Calculated properties

formula	space group	case	theory	remark	result	experimental value
MgCd2ZnSe4	Pm	at 0.5 GPa	PET-MAD-S 1.6 (machine-learned potential)	-	average volume per atom 26.4 Å^3/atom	-
TaVO$_5$	P$\bar{1}$	-	vdW-DF-C09	-	enthalpy of formation -2.81 eV atom⁻¹	-
NaInTe$_2$	P$\bar{3}$m1	-	HSE06	-	calculated VBM–CBM gap 1.00 eV	-
RaCaPd$_2$O$_6$	P3m1	-	HSE06	-	softest optical mode frequency at q = 0 (negative if unstable) -106.9 cm^-1	-
YGaAl$_3$N$_5$	Imm2	-	r2SCAN	-	enthalpy of formation -1.30 eV atom⁻¹	-
NaNCO	R3m	at 5 gigapascals	r2SCAN	-	average volume per atom 12.1 Å^3/atom	NaNCO (R3m) at ambient pressure: volume 13.93 Å³/atom (diffraction)
SnSeTe	P-3m1	+1.5% biaxial strain in the (0001) plane	LDA	doubtful	DOS within ~0.2 eV of E$_F$ 0.553 states/eV per atom	-
V$_6$B$_3$C	Amm2	at the lattice parameters of Mo$_6$B$_3$C	r2SCAN+SOC	-	DOS within ~0.2 eV of E$_F$ 0.352 states/eV per atom	-
B2 FeAl	-	-	SCAN	-	DOS within ~0.2 eV of E$_F$ 1.043 states/eV per atom; average electron speed at the Fermi level 3.250 10⁵ m/s; spin polarisation in the vicinity of the Fermi level -79.47 %; max. atomic spin moment m$_s$ 0.770 Bohr magnetons	ordered moment 0 μB (for Fe)
HgPb3Se3Te	R3m	at 8 GPa	PET-OMAD-S (machine-learned potential)	-	softest optical mode frequency at q = 0 (negative if unstable) 33.51 cm^-1	-
Cd$_2$Hg$_2$SeTe$_3$	Pmm2	-	TPSSh	-	calculated VBM–CBM gap 0.48 eV	-
ScPtNiCu	Pmmm	-	HSE06	-	calculated VBM–CBM gap 0.00 eV	-
NiCu$_4$	I4/m	-	AM05	-	average volume per atom 11.1 Å^3/atom	-
LaVO$_4$	Pban	-	PET-OMAD-S (machine-learned potential)	-	Hill shear modulus 33.58 GPa; E$_{VRH}$ 91.93 GPa; Hill-averaged Poisson ratio 0.369; longitudinal sound velocity v$_l$ (polycrystalline) 5.574 km s⁻¹; shear sound speed (polycrystalline) 2.542 km s⁻¹; Debye temperature Θ$_D$ from the average sound velocity 358.1 K	-
GdCo$_3$Pt$_2$	P6/mmm	-	PBEsol+DMFT	4f levels left out	calculated VBM–CBM gap 0.00 eV	-
InGaAl2O6	R-3	-	PBEsol	-	average electron effective mass 0.31 m₀	-